Simulation summary

InPSe2S2 [C2, #5], (1 0 0) surface plane, top layer S, then Se, from the bulk band edges | r²SCAN+rVV10 | E_vac − E_VBM 6.3 eV
EuMoO4F [P21/c, #14], (0 0 1) surface plane, top layer O, then F (out of OF), O (out of OF) and Mo, from the bulk band edges | DFT (r2SCAN) | E_vac − E_VBM 8.7 eV
tavorite-type vanadium fluorophosphate, (1 1 -1) surface plane, top layer half a layer of O, then P, half a layer of O and 2 O, from the bulk band edges | r²SCAN+U | E_vac − E_VBM 9.7 eV
AgBS2 [C2/c, #15], (0 1 0) surface plane, top layer 2 S, then Ag, from the bulk band edges | r²SCAN+rVV10 | E_vac − E_VBM 5.5 eV
CuGaSeS [Cc], (110) surface, ending in Cu over Se and Cu, from the bulk band edges | DFT (r2SCAN) | E_vac − E_VBM 5.1 eV
trirutile Ta2VO6, (0 0 1) surface plane, top layer half a layer of VO2, then TaO2, from the bulk band edges | r²SCAN+U | E_vac − E_VBM 4.2 eV
CsTbS2 [R-3m], (10-11) surface, ending in half a plane of Cs over S, from the bulk band edges | hybrid DFT (HSE06) (remark: 4f levels left out) | E_vac − E_VBM 4.6 eV
celestite (strontium sulfate), (0 0 1) surface plane, top layer O, then O and Sr, from the bulk band edges | DFT (r2SCAN) | E_vac − E_VBM 7.8 eV
LaAsS3 [Pna21, #33], (1 0 0) surface plane, top layer S (out of AsS), then As (out of AsS), La, S, S, S, S, La, AsS, AsS and La, from the bulk band edges | hybrid DFT (HSE06) | E_vac − E_VBM 5.2 eV
cubic SrTiO3 [Pm-3m], (100) surface, ending in TiO2 over SrO, from the bulk band edges | hybrid DFT (HSE06) | E_vac − E_VBM 7.1 eV [experiment: SrTiO3 (cubic perovskite, Pm-3m): ionisation energy = 7.5 eV ((001) face, photoelectron spectroscopy)]
Sb2AsSe2 [C2/m], (20-1) surface, ending in Sb over SbAsSe, from the bulk band edges | r²SCAN+rVV10 | E_vac − E_VBM 4.3 eV
YNb3S6 (yttrium niobium sulfide) [P63/mcm, #193], (10-11) surface plane, top layer S, then S, Nb and S, from the bulk band edges | hybrid DFT (HSE06) | E_vac − E_VBM 4.8 eV
MnHfO3 [R-3], (10-14) surface, ending in O over 2 O, from the bulk band edges | r²SCAN+U | E_vac − E_VBM 6.1 eV
C20H28CoNa2O26 [P-1, #2], (1 1 0) surface plane, top layer HO3, then CH5O, from the bulk band edges | hybrid DFT (HSE06) | E_vac − E_VBM 6.7 eV
BaRuO4 [P21/c], (010) surface, ending in half a plane of O over O, BaRuO, O, O, BaRuO, O, 2 O and O, from the bulk band edges | DFT (r2SCAN) | E_vac − E_VBM 5.2 eV
uranium oxytetrafluoride [R3m, #160], (10-10) surface plane, top layer O, then half a layer of F and U, from the bulk band edges | hybrid DFT (HSE06) | E_vac − E_VBM 10.6 eV
C8H16FeN4Na2O4S2 [P21/c, #14], (1 0 0) surface plane, top layer half a layer of Na, then 2 H, from the bulk band edges | r²SCAN+rVV10 | E_vac − E_VBM 5.3 eV
half-Heusler YNiBi [F-43m, #216], (1 0 0) surface plane, top layer YBi, then Ni, from the bulk band edges | DFT (r2SCAN) | E_vac − E_VBM 3.3 eV
NaBaPdH3 [P63/mmc], (10-11) surface, ending in half a plane of Na over BaH, from the bulk band edges | DFT (r2SCAN) | E_vac − E_VBM 2.6 eV
Sr2Si5N8 [Pmn21, #31], (1 0 0) surface plane, top layer half a layer of Si2N4, then Sr2Si3N4, from the bulk band edges | DFT (r2SCAN) | E_vac − E_VBM 5.6 eV
SrGeWO6 [P312, #149], (0001) surface plane, top layer half a layer of Sr, then 3 O, from the bulk band edges | hybrid DFT (HSE06) | E_vac − E_VBM 5.6 eV
Ag2Cu(NO3)4 [P-1], (001) surface, ending in O (out of NO) over half a plane of O, N (out of NO), O, N (out of NO) and O, from the bulk band edges | DFT (r2SCAN) | E_vac − E_VBM 7.6 eV
NaCaAsO4 [Pnma, #62], (1 1 0) surface plane, top layer 2 O, then AsO, from the bulk band edges | DFT (r2SCAN) | E_vac − E_VBM 7.5 eV
La5Gd3O12 (lanthanum gadolinium oxide) [P1, #1], (0 1 -1) surface plane, top layer O, then LaO2, from the bulk band edges | hybrid DFT (HSE06) | E_vac − E_VBM 5.2 eV
RbCaBr3 [Pnma], (010) surface, ending in RbBr over Br, from the bulk band edges | hybrid DFT (HSE06) | E_vac − E_VBM 6.8 eV
Zr-Au-In compound ZrAuIn [F-43m, #216], (1 1 0) surface plane, top layer ZrAuIn, then ZrAuIn, from the bulk band edges | hybrid DFT (HSE06) | E_vac − E_VBM 4.7 eV
Sr2TaMoO6 (strontium tantalum molybdenum oxide) [I4/m, #87], (0 0 1) surface plane, top layer TaMoO4, then Sr2O2, from the bulk band edges | r²SCAN+U | E_vac − E_VBM 3.9 eV
galena (PbS) [Fm-3m], (100) surface, ending in PbS over PbS, from the bulk band edges | r²SCAN+rVV10 | E_vac − E_VBM 4.3 eV [experiment: PbS (Fm-3m): ionisation energy = 5 eV (photoemission threshold)]
CaZn3(CO3)4 [R32], (01-12) surface, ending in O over O, ZnC, O and O, from the bulk band edges | DFT (r2SCAN) | E_vac − E_VBM 6.9 eV
cubic strontium zirconate [Pm-3m, #221], (1 0 0) surface plane, top layer ZrO2, then SrO, from the bulk band edges | DFT (r2SCAN) | E_vac − E_VBM 5.0 eV
barium selenite [P21/m, #11], (1 0 -1) surface plane, top layer Se, then 2 O, from the bulk band edges | hybrid DFT (HSE06) | E_vac − E_VBM 6.6 eV
Dy2O2(SO4) [C2/c], (001) surface, ending in Dy over O, from the bulk band edges | DFT (r2SCAN) (remark: 4f levels left out) | E_vac − E_VBM 5.8 eV